{"formula": "tetragonal barium titanate", "xc": "HSE06", "calculated energy gap [eV]": 3.16, "measured": "band gap 3.1 eV (powder, diffuse reflectance)"}
{"formula": "GaAlNP", "sg": "R3m", "xc": "PBEsol", "C44 [GPa]": 50.76, "Poisson's ratio from the Hill-averaged bulk and shear moduli": 0.282, "hardness (Vickers, empirical estimate) [GPa]": 8.934, "speed of sound (longitudinal, polycrystalline) [km/s]": 7.066, "aggregate shear-wave velocity V_S [km/s]": 3.893, "elastic Debye temperature θ_D [K]": 523.0}
{"formula": "Bi2FeAlO6", "sg": "No. 146", "case": "uniaxially strained by -1.2% along [1-100]", "xc": "SevenNet-0 (machine-learned potential)", "remark": "not the ground state", "V/N [Å^3/atom]": 11.9}
{"formula": "TaCuAl", "sg": "No. 65", "xc": "PBEsol", "calculated density [g/cc]": 10.26, "mean nearest-neighbour distance [Å]": 2.730, "lattice parameter along the a axis [Å]": 3.837, "unit-cell parameter b [Å]": 11.79, "unit-cell edge length c [Å]": 3.886, "⟨d_NN⟩ (Cu site, 12-fold coordination) [Å]": 2.749}